Fe3Al2Ge (C2/m)
functional: r2SCAN+rVV10
atomic volume: 12.4 Å3/atom

Ru₃₆O (P3̄m1), spin-unpolarized
functional: r2SCAN
atomic volume: 13.4 Å3/atom

Ca₄ZnO₅ (R3̄m)
functional: HSEsol
atomic volume: 12.5 Å3/atom

Hf₄NbN₅ (R3m)
functional: r2SCAN
atomic volume: 11.4 Å3/atom

MgPd6Sb (Fm-3m)
functional: r2SCAN
atomic volume: 15.7 Å3/atom

Ni(NO₃)₂·2H₂O (P2₁/c)
functional: r2SCAN+U+rVV10
atomic volume: 9.1 Å3/atom

Ni2Si (Pnma)
functional: r2SCAN
atomic volume: 10.6 Å3/atom
measured: volume 10.92 Å³/atom (diffraction)

Mo3Mn3B4 (Amm2)
functional: r2SCAN
atomic volume: 10.3 Å3/atom

CuHgF₄ (I4/mcm)
functional: r2SCAN
atomic volume: 12.9 Å3/atom

olivine-type Mg₂SnSe₄
functional: r2SCAN+rVV10
atomic volume: 25.0 Å3/atom

Zr₅Se₂S₄ (C2/m)
functional: r2SCAN
atomic volume: 19.6 Å3/atom

NdCrO3 (Pnma)
functional: r2SCAN+U
atomic volume: 11.6 Å3/atom
measured: volume 11.43 Å³/atom (diffraction)

Sn8Te7S (R3m)
functional: r2SCAN+rVV10
atomic volume: 31.3 Å3/atom

AgHg8Cd23Te32 (P-42m)
functional: r2SCAN+rVV10
atomic volume: 34.5 Å3/atom

LaRhSi₃ (I4mm)
functional: r2SCAN
atomic volume: 18.0 Å3/atom

HfTi₃ (P6/mmm), spin-unpolarized
functional: r2SCAN+rVV10
atomic volume: 18.3 Å3/atom

C4N4Te (P212121)
functional: r2SCAN+rVV10
atomic volume: 15.8 Å3/atom
measured: volume 16.72 Å³/atom (173 K, diffraction)

Er₄GeSe₃ (I4/mmm)
functional: r2SCAN+rVV10
atomic volume: 23.1 Å3/atom

NaGaO2 (R-3m)
functional: r2SCAN
atomic volume: 10.2 Å3/atom
measured: NaGaO2 (Pna21): volume 13.12 Å³/atom (diffraction)

HoAlO₃ perovskite
functional: HSE06
atomic volume: 10.0 Å3/atom
measured: volume 10.17 Å³/atom (diffraction)

Cs₂Ga₂Sb₂O₇ (P3̄m1)
functional: r2SCAN
atomic volume: 20.6 Å3/atom

ScRu₂Si (Fm3̄m)
functional: r2SCAN
atomic volume: 14.1 Å3/atom

Ta₃TeI₃Br₄ (P3m1)
functional: rev-vdW-DF2
atomic volume: 29.2 Å3/atom

HfNF (P2₁/c), spin-unpolarized
functional: r2SCAN
atomic volume: 12.4 Å3/atom

C₂H₆O₂Se (C2/c)
functional: r2SCAN+rVV10
atomic volume: 9.5 Å3/atom
measured: volume 10.22 Å³/atom (243 K, diffraction)

Zn₃₂O₁₆TeSe₁₅ (I4̄)
functional: r2SCANh
atomic volume: 16.5 Å3/atom

Zn12Ge5O21(SO3) (P1)
functional: r2SCANh
atomic volume: 13.0 Å3/atom

Ag₁₆GaB₁₅Se₃₂ (I4̄)
functional: r2SCANh
atomic volume: 19.3 Å3/atom

Ca₄Hf₄O₁₁ (Pm)
functional: r2SCAN
atomic volume: 13.4 Å3/atom

MgScAlO₄ (R3m)
functional: r2SCAN
atomic volume: 10.8 Å3/atom

CaCdSi2P4 (I-4)
functional: r2SCAN+rVV10
atomic volume: 21.5 Å3/atom

sudburyite (PdSb)
functional: r2SCAN+rVV10
atomic volume: 20.4 Å3/atom
measured: volume 20.10 Å³/atom (diffraction)